Q: What does PW91 give for a substitutional As impurity at the Se site (AsSe) in HfSSe (#187) (on 1 of 8 sublattice sites) (remark: doubtful: it includes the strain energy of another functional's geometry)?
A: The substitution energy is 1.80 eV.

Q: What does PBE+D3(BJ) give for an ultrathin sheet of FeS (#129) (layer count 1)?
A: The mean distance to the nearest neighbour is 2.163 Å, the height between the outermost atoms is 2.453 Å and the lattice constant a is 3.563 Å.

Q: What does PBE give for HfO4Sn (#65)?
A: The theoretical band gap is 2.15 eV.

Task: estimate the PET-OMat-S (machine-learned potential) result for a substitutional Si impurity at the As site (SiAs) (next to 3 Ga and 1 In) in As2GaIn3P2 (#160) (on 1 of 8 sublattice sites).
Answer: substitution energy 1.18 eV

Q: What does PBEsol give for the neutral Pb vacancy (VPb) (next to 4 S and 2 Te) in Pb3STe2 (#139) (supercell size: 30 atoms)?
A: The mean outward shift of the defect site's first shell of neighbours is 0.179 Å and the largest shift of a host atom is 0.292 Å.

Q: What does PBEsol give for the (110) surface of YSc3InN5 (I4mm) (4.6 Å film)?
A: The electron affinity is 2.47 eV.

Q: What does PBE give for orthorhombic CsPbBr3 (Pnma)?
A: The volume is 40.4 Å³/atom.
Experiment gives it a volume of 39.66 Å³/atom (293 K, diffraction).

Task: estimate the PBE result for the (110) facet of Br2Cs2I4Sn (#44) (13.7 Å slab).
Answer: ionization energy 5.79 eV